First-principles data

formula & symmetry & theory & calculated E_gap [eV] & lab value \\
\hline
argutite (GeO₂) & - & evGW0 & 4.78 & band gap = 4.68 eV (rutile, 10 K, optical absorption) \\
GdPS₄ & I4₁/acd & HSE & 3.28 & - \\
Ir₄Si₃As₂Te₃ & P1̄ & DD-r2SCANH with spin-orbit coupling & 0.94 & - \\
GeSi₄H₂ & Cmcm & HSE & 1.51 & - \\